DFT results

With DFT-HSE06, we obtain for cassiterite (tin dioxide) (under biaxial strain of +1.5% in the (100) plane, other dimensions fixed) (remark: without LO-TO splitting) a highest optical phonon frequency at Γ of 741 cm^-1. Experiment gives unstrained SnO2 (rutile, P42/mnm) a highest zone-centre phonon of 779.5 cm⁻¹ (powder, 80 K, Raman spectroscopy).
Calculations on intermetallic RuGa2 in Fddd, orthorhombic (-1% (100) biaxial strain) with DFT-PBEsol (remark: without LO-TO splitting) yield a highest optical phonon frequency at Γ of 303 cm^-1.
Calculations on CaGa2As2 in R-3m with DFT-PBEsol (remark: without LO-TO splitting) yield a highest optical phonon frequency at Γ of 274 cm^-1.
With DFT-PBEsol, we obtain for ditungsten nitride (W2N) in P6_3/mmc, hexagonal (+0.8% (0001) biaxial strain) (remark: without LO-TO splitting) a highest optical phonon frequency at Γ of 570 cm^-1.
Calculations on intermetallic Zn3Al in C2/m, monoclinic (-1% (010) biaxial strain) with SevenNet-0 (machine-learned potential) (remark: without LO-TO splitting) yield a highest optical phonon frequency at Γ of 207 cm^-1.
Calculations on intermetallic Mo4W5 in P-3m1, trigonal with DFT-PBEsol (remark: without LO-TO splitting) yield a highest optical phonon frequency at Γ of 255 cm^-1.
Calculations on ScSBr in C2/m, monoclinic with BEEF-vdW (remark: without LO-TO splitting) yield a highest optical phonon frequency at Γ of 325 cm^-1.
With PET-OMat-S (machine-learned potential), we obtain for SrPd2As2 (strontium palladium arsenide) in I4/mmm, tetragonal (cell parameters taken from SrCo2As2) (remark: without LO-TO splitting) a highest optical phonon frequency at Γ of 213 cm^-1.